Computed values

| Formula | Symmetry | Case | measured | Theory | Remark | Result |
|---|---|---|---|---|---|---|
| Hf2Br6Cl | C2/m, no. 12 | - | - | r2SCAN+rVV10 | - | density 5.40 g/cm³; energy above competing phases 22 meV/atom; cohesive energy 4.22 eV/atom |
| NaAuSe | Cmcm, no. 63 | - | - | r2SCAN+rVV10 | - | volume 23.9 Å³/atom |
| WICl2 | Ama2, no. 40 | - | - | r2SCAN+U | - | energy of formation -0.69 eV/atom |
| CsKAgSb | Ama2 | - | - | HSE06 with spin-orbit coupling | - | excess of the least direct gap over the band gap by HSE06 with spin-orbit coupling 0.09 eV; narrowing of HSE06's band gap by spin-orbit coupling 0.06 eV |
| KLa2Zn3Sn3 | P-6m2, no. 187 | - | - | r2SCAN | - | energy of formation -0.56 eV/atom |
| CrOsO4 | P2/c, no. 13 | - | - | r2SCAN | - | net moment 0.00 μB/atom |
| CrHfN2 | R-3m, no. 166 | - | - | r2SCAN | - | net moment 0.52 μB/atom |
| PdTlPb2 | Cmce, no. 64 | - | - | r2SCAN | - | volume 25.6 Å³/atom |
| W3TeSe5 | Cm, no. 8 | - | - | HSE06 | - | calculated least direct gap 1.77 eV |
| ordered Cs0.5Rb0.5Au | P4/mmm, no. 123 | - | - | PBE | - | volume 39.2 Å³/atom |
| hexagonal rhenium diboride | - | - | shear modulus = 276 GPa (polycrystal, 300 K, resonant ultrasound spectroscopy), Young's modulus = 642 GPa (polycrystal, 300 K, resonant ultrasound spectroscopy) | PBE | - | shear modulus 273 GPa; Young's modulus 647 GPa |
| KAgO | I4/mmm | - | KAgO (tetragonal, I-4): density = 4.04 g/cm³ (X-ray density) | r2SCAN+rVV10 | - | density 4.21 g/cm³; cohesive energy 3.20 eV/atom |
| Fe2NiAl | P42/mmc, no. 131 | - | Fe2NiAl (inverse Heusler, Hg2CuTi type, F-43m): saturation moment per atom = 1.115 μB (SQUID magnetometry) | r2SCAN | - | net moment 1.37 μB/atom |
| CaMg2Bi2 | P-3m1, no. 164 | - | volume = 29.76 Å³/atom (diffraction) | r2SCAN | - | volume 30.1 Å³/atom |
| 1T-Sc2CCl2 | P-3m1, no. 164 | - | - | r2SCAN | - | density 3.06 g/cm³; energy above competing phases -61 meV/atom; cohesive energy 5.48 eV/atom |
| Cs3Ni2O5 | Cm, no. 8 | - | - | r2SCAN+U | - | volume 23.9 Å³/atom |
| Tl2PbGeSe4 | I-42m, no. 121 | - | - | r2SCAN | - | volume 29.4 Å³/atom |
| dolomite-type MnSn(BO3)2 | - | - | volume = 10.15 Å³/atom (diffraction) | PBE | - | volume 10.4 Å³/atom |
| TlCr2O4 | Fd-3m, no. 227 | - | - | r2SCAN+U | the magnetic order is undecided | largest atomic moment 2.54 μB; magnetisation 0.00 T; size of the spin polarisation at Fermi level 0.0 %; lead of parallel spins over the best other order -3 meV per magnetic atom |
| ilmenite-type NiMnO3 | R-3 | - | - | derived from a Pourbaix diagram (r2SCAN+U, with tabulated energies of ions and oxides) | - | largest driving force per Ni atom to decompose in water at pH 0 from 1.23 to 1.8 V 1.48 eV |
| LaNb3O6 | Cm, no. 8 | gap: HSE06, wavelength: 589, thickness: 500 | - | r2SCAN with independent particles and HSE06's gap, at long wavelengths | - | long-wave refractive index by independent particles 2.78; long-wave birefringence by independent particles 0.725 |
| Cs2Os2O9 | Cm, no. 8 | - | - | r2SCAN | - | energy of formation -1.31 eV/atom |
| strontium monosilicide | Immm, no. 71 | - | SrSi (CrB type (CaSi isotype), Cmcm): density = 3.47 g/cm³ (single crystal, X-ray density) | r2SCAN | - | density 3.43 g/cm³; cohesive energy 3.73 eV/atom |
| monoclinic KClO3 | P21/m | - | volume = 17.05 Å³/atom (diffraction) | r2SCAN | - | volume 17.0 Å³/atom |
| CaCu3Si4O12 | Im-3 | - | - | r2SCAN | - | calculated band gap 1.72 eV |
| ferrous fluoride | C2/m, no. 12 | - | FeF2 (amorphous): saturation moment per atom = 1.3 μB (film, approximate; saturated at high field, below 21 K, magnetization) | HSE06 | - | net moment 0.44 μB/atom |
| K2PtIn | I-42m, no. 121 | - | - | r2SCAN | - | energy of formation -0.20 eV/atom |
| LiNi2F5 | I41/amd, no. 141 | - | - | r2SCAN | - | net moment 0.00 μB/atom |
| CeTl | Cmcm | - | - | r2SCAN | - | net moment 0.00 μB/atom |
| V3Fe9Al2Si2 | P4mm, no. 99 | - | - | PBE | - | energy of formation -0.42 eV/atom |
| Cs2Sn3Se7 | C2, no. 5 | - | - | r2SCAN+rVV10 | - | net moment 0.00 μB/atom |
| Ag2ZnIn2S5 | Cm, no. 8 | - | - | r2SCAN | - | volume 23.5 Å³/atom |